Q: What does MACE-MPA-0 (machine-learned potential) give for In2MnAlO6 (space group P-3m1) (2 + 2 superlattice)?
A: The Voigt–Reuss–Hill shear modulus is 67.40 GPa, the Hill-averaged Young's modulus is 178.5 GPa, the Poisson's ratio (Voigt–Reuss–Hill average) is 0.324, the vL (polycrystal) is 6.704 km/s, the polycrystalline shear wave velocity is 3.418 km/s and the Debye temperature (elastic) is 501.8 K.

Q: What does PET-OMat-S (machine-learned potential) give for tetragonal Eu2STe (space group P4/mmm)?
A: The Voigt–Reuss–Hill shear modulus is 27.87 GPa, the Hill-averaged Young's modulus is 68.07 GPa, the elastic tensor component C11 is 76.44 GPa, the elastic tensor component C12 is 36.25 GPa, the elastic tensor component C13 is 9.20 GPa and the elastic tensor component C33 is 103.8 GPa.

Q: What does PBE give for tetragonal KNaAu2 (space group P4/mmm)?
A: The Voigt–Reuss–Hill shear modulus is 9.79 GPa, the Hill-averaged Young's modulus is 25.27 GPa, the elastic tensor component C11 is 24.59 GPa, the elastic tensor component C12 is 17.43 GPa, the elastic tensor component C13 is 14.17 GPa and the elastic tensor component C33 is 42.89 GPa.

Q: What does SevenNet-0 (machine-learned potential) give for tetragonal Mn2NiCuSb2 (space group P-4m2)?
A: The Voigt–Reuss–Hill shear modulus is 20.81 GPa, the Hill-averaged Young's modulus is 57.93 GPa, the elastic tensor component C11 is 119.6 GPa, the elastic tensor component C12 is 71.55 GPa, the elastic tensor component C13 is 76.91 GPa and the elastic tensor component C33 is 114.4 GPa.

Task: estimate the MACE-MPA-0 (machine-learned potential) result for monoclinic La2Te2BrCl (space group P21/c) (superlattice with 2/2 periodicity).
Answer: Voigt–Reuss–Hill shear modulus 25.90 GPa, Hill-averaged Young's modulus 67.27 GPa, Poisson's ratio (Voigt–Reuss–Hill average) 0.299, vL (polycrystal) 3.861 km/s, polycrystalline shear wave velocity 2.069 km/s and Debye temperature (elastic) 222.2 K

Q: What does PBE+D3(BJ) give for HfSSe (space group P3m1)?
A: The Voigt–Reuss–Hill shear modulus is 27.56 GPa, the Hill-averaged Young's modulus is 66.72 GPa, the elastic tensor component C11 is 132.9 GPa, the elastic tensor component C12 is 25.63 GPa, the elastic tensor component C13 is 8.74 GPa and the elastic tensor component C33 is 44.98 GPa.

Q: What does PET-OMat-S (machine-learned potential) give for FeRuCo3Ni3 (space group Pmm2) (2 + 2 superlattice)?
A: The Voigt–Reuss–Hill shear modulus is 90.08 GPa and the Hill-averaged Young's modulus is 230.7 GPa.

Q: What does MACE-MPA-0 (machine-learned potential) give for trigonal Nb2TiMoN4 (space group P-3m1) (superlattice with 1/1 periodicity)?
A: The Voigt–Reuss–Hill shear modulus is 163.8 GPa, the Hill-averaged Young's modulus is 425.9 GPa, the elastic tensor component C11 is 565.8 GPa, the elastic tensor component C12 is 233.3 GPa, the elastic tensor component C13 is 227.8 GPa and the elastic tensor component C33 is 701.2 GPa.

Task: estimate the PET-OMat-S (machine-learned potential) result for ZrTiGe2 (space group Pmn21).
Answer: Voigt–Reuss–Hill shear modulus 62.43 GPa, Hill-averaged Young's modulus 160.2 GPa and Γ-point frequency of the computational cell's topmost phonon branch 270.6 1/cm

Q: What does PET-MAD-S 1.6 (machine-learned potential) give for monoclinic Cd2ZnHgSe2Te2 (space group Pm) (superlattice with 1/1 periodicity)?
A: The Voigt–Reuss–Hill shear modulus is 15.88 GPa, the Hill-averaged Young's modulus is 42.57 GPa, the Poisson's ratio (Voigt–Reuss–Hill average) is 0.340, the vL (polycrystal) is 3.259 km/s, the polycrystalline shear wave velocity is 1.605 km/s and the Debye temperature (elastic) is 171.8 K.

Task: estimate the PET-OMat-S (machine-learned potential) result for orthorhombic TiVGe2 (space group Immm).
Answer: Voigt–Reuss–Hill shear modulus 40.24 GPa, Hill-averaged Young's modulus 109.3 GPa, Γ-point frequency of the computational cell's topmost phonon branch 307.1 1/cm, Poisson's ratio (Voigt–Reuss–Hill average) 0.358, vL (polycrystal) 5.255 km/s and polycrystalline shear wave velocity 2.471 km/s

Task: estimate the PET-OMAD-S (machine-learned potential) result for orthorhombic ZrVRe (space group Imma).
Answer: Voigt–Reuss–Hill shear modulus 43.18 GPa, Hill-averaged Young's modulus 120.0 GPa, Γ-point frequency of the computational cell's topmost phonon branch 325.0 1/cm, Poisson's ratio (Voigt–Reuss–Hill average) 0.389, vL (polycrystal) 4.652 km/s and polycrystalline shear wave velocity 1.984 km/s

Task: estimate the PET-OMAD-S (machine-learned potential) result for monoclinic HfZrCN (space group Pm) (superlattice with 2/2 periodicity).
Answer: Voigt–Reuss–Hill shear modulus 152.4 GPa, Hill-averaged Young's modulus 374.7 GPa, Poisson's ratio (Voigt–Reuss–Hill average) 0.229, vL (polycrystal) 6.524 km/s, polycrystalline shear wave velocity 3.867 km/s and Debye temperature (elastic) 556.2 K

Task: estimate the PET-OMat-S (machine-learned potential) result for Cd2Hg2SeSTe2 (space group Pmm2) (1 + 1 superlattice).
Answer: Voigt–Reuss–Hill shear modulus 13.48 GPa and Hill-averaged Young's modulus 36.29 GPa

Q: What does PET-OMat-S (machine-learned potential) give for trigonal Co3SiGe (space group P3m1) (superlattice with 2/2 periodicity)?
A: The Voigt–Reuss–Hill shear modulus is 59.32 GPa, the Hill-averaged Young's modulus is 159.9 GPa, the Poisson's ratio (Voigt–Reuss–Hill average) is 0.348, the vL (polycrystal) is 5.862 km/s, the polycrystalline shear wave velocity is 2.830 km/s and the Debye temperature (elastic) is 408.7 K.

Q: What does PET-OMat-S (machine-learned potential) give for trigonal Ni2SeS (space group P-3m1) (superlattice with 2/2 periodicity)?
A: The Voigt–Reuss–Hill shear modulus is 14.94 GPa, the Hill-averaged Young's modulus is 43.00 GPa, the Poisson's ratio (Voigt–Reuss–Hill average) is 0.439, the vL (polycrystal) is 4.582 km/s, the polycrystalline shear wave velocity is 1.506 km/s and the Debye temperature (elastic) is 209.8 K.

Task: estimate the PBE result for monoclinic PtAs2 (space group C2/c).
Answer: Voigt–Reuss–Hill shear modulus 47.85 GPa, Hill-averaged Young's modulus 121.5 GPa, Γ-point frequency of the computational cell's topmost phonon branch 279.7 1/cm, Poisson's ratio (Voigt–Reuss–Hill average) 0.269, vL (polycrystal) 4.061 km/s and polycrystalline shear wave velocity 2.282 km/s

Task: estimate the PET-OMat-S (machine-learned potential) result for orthorhombic TaNbCN (space group Pma2) (superlattice with 2/2 periodicity).
Answer: Voigt–Reuss–Hill shear modulus 148.0 GPa, Hill-averaged Young's modulus 382.8 GPa, Poisson's ratio (Voigt–Reuss–Hill average) 0.293, vL (polycrystal) 6.697 km/s, polycrystalline shear wave velocity 3.622 km/s and Debye temperature (elastic) 540.5 K

Q: What does PET-MAD-S 1.6+D3(BJ) (machine-learned potential) give for BaCaNCl (space group R3m)?
A: The Voigt–Reuss–Hill shear modulus is 29.89 GPa, the Hill-averaged Young's modulus is 75.17 GPa, the elastic tensor component C11 is 88.49 GPa, the elastic tensor component C12 is 31.05 GPa, the elastic tensor component C13 is 31.05 GPa and the elastic tensor component C33 is 102.4 GPa.

Q: What does PET-OMat-S (machine-learned potential) give for CoRh (space group P4/nmm) (2 + 2 superlattice)?
A: The Voigt–Reuss–Hill shear modulus is 115.9 GPa, the Hill-averaged Young's modulus is 284.4 GPa, the Poisson's ratio (Voigt–Reuss–Hill average) is 0.227, the vL (polycrystal) is 5.546 km/s, the polycrystalline shear wave velocity is 3.295 km/s and the Debye temperature (elastic) is 466.9 K.

Task: estimate the PET-OMat-S (machine-learned potential) result for monoclinic Pb2Sn2S2TeSe (space group Pc) (superlattice with 2/2 periodicity).
Answer: Voigt–Reuss–Hill shear modulus 16.76 GPa and Hill-averaged Young's modulus 42.83 GPa

Task: estimate the SevenNet-0 (machine-learned potential) result for rhombohedral LaLu2AlO6 (space group R3).
Answer: Voigt–Reuss–Hill shear modulus 60.32 GPa, Hill-averaged Young's modulus 159.8 GPa, elastic tensor component C11 256.4 GPa, elastic tensor component C12 130.8 GPa, elastic tensor component C13 98.98 GPa and elastic tensor component C33 210.3 GPa

Task: estimate the MACE-MPA-0+D3(BJ) (machine-learned potential) result for zinc blende AlP (space group F-43m).
Answer: Voigt–Reuss–Hill shear modulus 43.71 GPa, Hill-averaged Young's modulus 114.7 GPa, elastic tensor component C11 135.4 GPa, elastic tensor component C12 84.99 GPa, elastic tensor component C44 63.22 GPa and Poisson's ratio (Voigt–Reuss–Hill average) 0.312

Q: What does MACE-MPA-0 (machine-learned potential) give for monoclinic Fe2CoNiB4 (space group Pm) (superlattice with 1/1 periodicity)?
A: The Voigt–Reuss–Hill shear modulus is 123.4 GPa, the Hill-averaged Young's modulus is 317.8 GPa and the Γ-point frequency of the computational cell's topmost phonon branch is 677.5 1/cm.

Task: estimate the PET-MAD-S 1.6 (machine-learned potential) result for trigonal ZnCdHg4S2Te4 (space group P3m1) (superlattice with 1/1 periodicity).
Answer: Voigt–Reuss–Hill shear modulus 12.20 GPa, Hill-averaged Young's modulus 33.50 GPa, elastic tensor component C11 58.69 GPa, elastic tensor component C12 36.20 GPa, elastic tensor component C13 32.27 GPa and elastic tensor component C33 80.41 GPa

Q: What does MS2 give for tetragonal Al2SbAs (space group P-4m2) (superlattice with 1/1 periodicity)?
A: The Voigt–Reuss–Hill shear modulus is 37.66 GPa, the Hill-averaged Young's modulus is 94.91 GPa, the Poisson's ratio (Voigt–Reuss–Hill average) is 0.260, the estimated Vickers hardness (empirical correlation) is 5.686 GPa, the vL (polycrystal) is 5.387 km/s and the polycrystalline shear wave velocity is 3.067 km/s.

Q: What does PET-OMat-S (machine-learned potential) give for orthorhombic TaCrP2 (space group Imm2)?
A: The Voigt–Reuss–Hill shear modulus is 75.44 GPa, the Hill-averaged Young's modulus is 195.3 GPa, the Γ-point frequency of the computational cell's topmost phonon branch is 413.1 1/cm, the Poisson's ratio (Voigt–Reuss–Hill average) is 0.295, the vL (polycrystal) is 5.518 km/s and the polycrystalline shear wave velocity is 2.977 km/s.

Task: estimate the SevenNet-l3i5 (machine-learned potential) result for rock salt HfN.
Answer: Voigt–Reuss–Hill shear modulus 117.9 GPa, Hill-averaged Young's modulus 307.2 GPa, elastic tensor component C11 487.9 GPa, elastic tensor component C12 145.3 GPa, elastic tensor component C44 91.47 GPa and Poisson's ratio (Voigt–Reuss–Hill average) 0.303
Experiment gives it a shear modulus of 202 GPa (cubic), a Young's modulus of 420 GPa (ceramic, 298 K, 5% porosity), a C11 of 679 GPa (rock salt), a C12 of 119 GPa (295 K, neutron scattering), a C44 of 150 GPa (295 K, neutron scattering) and a Poisson's ratio of 0.25 (cubic).

Task: estimate the SevenNet-0 (machine-learned potential) result for rhombohedral LaYLuAlO6 (space group R3) (superlattice with 1/1 periodicity).
Answer: Voigt–Reuss–Hill shear modulus 56.27 GPa, Hill-averaged Young's modulus 149.5 GPa, elastic tensor component C11 243.6 GPa, elastic tensor component C12 128.3 GPa, elastic tensor component C13 94.08 GPa and elastic tensor component C33 200.6 GPa

Task: estimate the MACE-MPA-0+D3(BJ) (machine-learned potential) result for triclinic Ge2SnSiO8 (space group P1) (superlattice with 1/1 periodicity).
Answer: Voigt–Reuss–Hill shear modulus 21.12 GPa, Hill-averaged Young's modulus 44.88 GPa, Γ-point frequency of the computational cell's topmost phonon branch 987.0 1/cm, Poisson's ratio (Voigt–Reuss–Hill average) 0.062, vL (polycrystal) 3.478 km/s and polycrystalline shear wave velocity 2.376 km/s

Task: estimate the SevenNet-l3i5 (machine-learned potential) result for orthorhombic Ti2CoRuPt2Cu2 (space group Pmmm) (superlattice with 1/1 periodicity).
Answer: Voigt–Reuss–Hill shear modulus 53.04 GPa, Hill-averaged Young's modulus 145.9 GPa, Poisson's ratio (Voigt–Reuss–Hill average) 0.376, vL (polycrystal) 4.788 km/s, polycrystalline shear wave velocity 2.137 km/s and Debye temperature (elastic) 299.1 K

Q: What does MACE-MPA-0 (machine-learned potential) give for rhombohedral MgZnSnSiO6 (space group R3) (superlattice with 1/1 periodicity)?
A: The Voigt–Reuss–Hill shear modulus is 100.8 GPa, the Hill-averaged Young's modulus is 258.1 GPa, the elastic tensor component C11 is 353.2 GPa, the elastic tensor component C12 is 135.3 GPa, the elastic tensor component C13 is 123.2 GPa and the elastic tensor component C33 is 294.7 GPa.